| crystal | symmetry | case | experiment | method | remark | result |
|---|---|---|---|---|---|---|
| WC-type tantalum carbide | P-6m2, no. 187 | shear strain of +1.12% between the [11-20] and [1-100] directions | - | PET-OMat-S (machine-learned potential) | without LO-TO splitting | top optical phonon 492 cm⁻¹ |
| orthorhombic MgPt2Ni | Cmmm, no. 65 | - | - | DFT (PBEsol) | - | net moment 0.01 μB per atom |
| tetragonal ZrNb2Pt | P42/mmc, no. 131 | - | - | PET-OMat-S (machine-learned potential) | - | lowest optical phonon at the zone centre (negative if imaginary) 95.37 cm⁻¹ |
| cubic ScRuNiSn | F-43m, no. 216 | - | - | HSE06 hybrid DFT | without LO-TO splitting | top optical phonon 252 cm⁻¹ |
| trigonal MoSiGe | P3212, no. 153 | under biaxial strain of +1.5% in the (0001) plane | - | DFT (PBEsol) | - | volume 14.3 Å³ per atom |
| monoclinic Ag2ZnSiS4 | Pc, no. 7 | - | band gap = 3.28 eV (monoclinic, direct) | HSE06 hybrid DFT | - | calculated smallest direct gap 3.067 eV |
| ZrTiSi2 | P21/m | - | - | DFT (PBEsol) | - | resistivity at 300 K 21.0 μΩ cm |
| triclinic AsP7 | P1, no. 1 | - | - | r2SCAN+D3(BJ) | - | density 3.034 g/cm³; mean distance to the nearest neighbour 2.226 Å; lattice constant a 5.585 Å; lattice constant b 5.585 Å; lattice constant c 5.597 Å; mean distance from P to its 3 nearest neighbours 2.241 Å |
| tetragonal CrAu2Pd | P4/mmm, no. 123 | - | - | HSE12 | - | volume 16.4 Å³ per atom |
| rhombohedral Ga3B2P3Sb2 | R3m, no. 160 | under biaxial strain of +0.5% in the (0001) plane | - | DFT (PBEsol) | - | lowest optical phonon at the zone centre (negative if imaginary) 36.99 cm⁻¹ |
| orthorhombic W2NbCN2 | Imm2, no. 44 | in the Ta2NbCN2 lattice | - | HSE06 hybrid DFT | - | calculated band gap 0.00 eV |
| Y3Hg2Ga | P4/mmm | - | - | mBEEF | - | calculated band gap 0.00 eV |
| orthorhombic CuGaSTe | I212121, no. 24 | - | - | MS-PBEl | - | volume 23.0 Å³ per atom |
| trigonal Ba3OSe2 | P-3m1, no. 164 | - | - | r2SCAN meta-GGA | - | calculated band gap 2.21 eV |
| rhombohedral ordered Ga0.5Al0.5N | R3m, no. 160 | - | - | G0W0+BSE | - | refractive index at 589 nm with excitons 2.280 |
| trigonal Cs2LiAlF6 | P-3m1, no. 164 | - | - | DFT (PBEsol) | without LO-TO splitting | top optical phonon 666 cm⁻¹ |
| orthorhombic NaAgS | Cmme, no. 67 | - | - | DFT (PBEsol) | - | energy of formation -0.58 eV per atom |
| Al3P2As | I-4m2 | +3% biaxial strain in the (001) plane | - | DFT-LDA | - | calculated band gap 1.07 eV |
| Cs2PbCl2At2 | I4/mmm | at 1.5 GPa | - | HSE06 hybrid DFT | without LO-TO splitting | top optical phonon 149 cm⁻¹ |
| trigonal Pb3GeSn2 | P3m1, no. 156 | - | - | DFT (PBEsol) | - | bulk modulus 36 GPa |
| rhombohedral Ca3Ta2O8 | R-3m, no. 166 | - | - | r2SCAN meta-GGA | - | density 5.391 g/cm³; mean distance to the nearest neighbour 1.946 Å; lattice constant a 5.899 Å; lattice constant c 18.71 Å; mean distance from Ca to its 4 nearest neighbours 2.347 Å |
| cubic ScPtAgIn | F-43m, no. 216 | - | - | r2SCAN meta-GGA | - | energy of formation -0.72 eV per atom |
| zinc-blende cobalt mononitride | - | - | - | r2SCAN meta-GGA | without LO-TO splitting | top optical phonon 643 cm⁻¹ |
| cubic Mg2C (dimagnesium carbide) | Fm-3m, no. 225 | - | - | PET-OMat-S (machine-learned potential) | - | volume 13.6 Å³ per atom |
| cubic Co3Al | Fm-3m, no. 225 | - | - | r2SCAN meta-GGA | - | density of states within about 0.2 eV of the Fermi level 0.708 states/eV per atom; mean Fermi velocity 3.645 10⁵ m/s; spin polarisation near the Fermi level -57.57 %; largest spin moment on one atom 2.077 μB |
| tetragonal ZrNbSb | I4/mmm, no. 139 | under biaxial strain of -1% in the (100) plane | - | PET-MAD-S 1.6 (machine-learned potential) | without LO-TO splitting | top optical phonon 219 cm⁻¹ |
| orthorhombic ordered Sr2Si0.5Ge0.5O4 | F222, no. 22 | - | - | r2SCAN meta-GGA | without LO-TO splitting | top optical phonon 884 cm⁻¹ |
| MgHgZnCdTe4 | Cm | - | - | HSE06 hybrid DFT | - | density 5.686 g/cm³; mean distance to the nearest neighbour 2.748 Å; lattice constant a 16.85 Å; lattice constant b 4.541 Å; lattice constant c 7.884 Å; β of the conventional cell 117.9 ° |
| tetragonal Ba4CuZn | P4/mmm, no. 123 | - | - | r2SCAN+SOC | - | volume 42.2 Å³ per atom |
| trigonal ordered Mg0.25Cd0.75S0.75Se0.25 | P3m1, no. 156 | external pressure of 3 GPa | - | DFT-LDA | - | lowest optical phonon at the zone centre (negative if imaginary) 27.95 cm⁻¹ |
| orthorhombic Cu3Sn | Immm, no. 71 | - | Cu3Sn (Cmcm): volume = 14.29 Å³/atom (293 K, diffraction) | HSE06 hybrid DFT | - | volume 14.5 Å³ per atom |
| tetragonal BaZnGa2Al | I-4m2, no. 119 | uniaxial strain ε = +2% along [001] | - | PET-MAD-S 1.6 (machine-learned potential) | - | lowest optical phonon at the zone centre (negative if imaginary) 65.26 cm⁻¹ |